compound, space group, case, theory, remark, result, observed
HfTiTe4, P2/m, -, DFT (r2SCAN), -, density of states within about 0.2 eV of the Fermi level 0.323 states/eV per atom, -
tetragonal LaVO4, -, -, SOGGA, -, volume 14.8 Å³ per atom, LaVO4 (P21/c): volume = 13.91 Å³/atom (diffraction)
monoclinic SrZn2YTe4, #10, -, DFT (PBEsol), without LO-TO splitting, highest zone-center phonon 170 cm⁻¹, -
tetragonal SrCu4Ge3, #123, -, rev-vdW-DF2, doubtful: it includes the strain energy of another functional's geometry, formation energy -0.17 eV per atom, -
Sb2PTe3, Cm, -, rVV10, -, volume 31.6 Å³ per atom, -
rhombohedral RbScTe2, #166, -, AM05, -, volume 33.5 Å³ per atom, -
monoclinic Zr2SOH2Br2, #6, -, DFT (LDA), -, hole mass (harmonic mean over directions) 0.917 m_e, -
Fe7Pd9, I4/mmm, "+1% biaxial strain in the (110) plane, other dimensions held", DFT (PBEsol), not the ground state, magnetic moment 0.24 μB per atom, -
orthorhombic LuTaO4, #36, "under uniaxial strain of +3% in the [001] direction, other dimensions fixed", PET-MAD-S 1.6+D3(BJ) (machine-learned potential), -, "energy relative to the unstrained cell 8.420 meV/atom; uniaxial stress, positive in tension 6.954 GPa", -
orthorhombic AgH2OCl, #51, -, DFT (PBEsol), -, density 4.047 g/cm³; mean distance to the nearest neighbour 1.517 Å; lattice constant a 6.103 Å; lattice constant b 4.041 Å; lattice constant c 5.368 Å; mean distance from the Ag site to its 2 nearest neighbours 2.449 Å, -
rhombohedral Lu2SiSe, #166, -, DFT (PBEsol), -, density of states within about 0.2 eV of the Fermi level 0.249 states/eV per atom; mean Fermi velocity 5.164 10⁵ m/s; shear modulus (Hill average) 45.29 GPa; Young's modulus (Hill average) 112.9 GPa; elastic constant C11 122.8 GPa; elastic constant C12 43.66 GPa, -
trigonal HfTi2SnS8, #156, -, rVV10, -, formation energy -1.24 eV per atom, -
AuGaCl4, I-4, -, DFT (PBEsol), -, density 4.149 g/cm³; mean distance to the nearest neighbour 2.270 Å; lattice constant a 5.640 Å; lattice constant c 10.28 Å; mean distance from the Au site to its 4 nearest neighbours 2.540 Å, -
tetragonal FeRuPt4Ni4, #99, +0.75% (110) biaxial strain, DFT (PBEsol), -, magnetic moment 0.62 μB per atom, -
calcite-type InBO3, -, "ε_[1-100] = +2%, uniaxial", DFT (LDA), -, volume 10.4 Å³ per atom, "unstrained InBO3 (R-3c): volume = 10.36 Å³/atom (296 K, diffraction)"
CrTaN2, Cm, -, TM, -, magnetic moment 0.00 μB per atom, -
trigonal CsCdCoH6, #149, at a pressure of 9 GPa, rSCAN, -, calculated band gap 2.32 eV, -
orthorhombic ordered NbSn1.5Ge0.5, #43, "under uniaxial strain of +2.4% in the [001] direction, other dimensions fixed", DFT (PBEsol), -, "density of states within about 0.4 eV of the Fermi level 0.526 states/eV per atom; energy relative to the unstrained cell 6.901 meV/atom; uniaxial stress, positive in tension 4.119 GPa", -
cubic C4H12Br4FeP, #216, -1% (001) biaxial strain, r2SCAN+rVV10, -, largest spin moment on one atom 3.858 μB, -
FeNbO3, R-3, -, PET-OMat-S (machine-learned potential), without LO-TO splitting, highest zone-center phonon 626 cm⁻¹, -
rhombohedral LaInSeTe, #160, -, hybrid DFT (HSE06), -, density 5.487 g/cm³; mean distance to the nearest neighbour 3.150 Å; lattice constant a 4.507 Å; lattice constant c 23.76 Å; mean distance from the In site to its 6 nearest neighbours 3.430 Å, -
tetragonal V5W3, #123, -, PET-OMAD-S (machine-learned potential), -, volume 13.9 Å³ per atom, -
In2PbCl2Br2, C2/m, +1.2% biaxial strain in the (001) plane, DD-r2SCANH, -, calculated smallest direct gap 2.987 eV, -
tetragonal Ca2LuPd7P3, #119, -, DFT (PBEsol), -, volume 17.0 Å³ per atom, -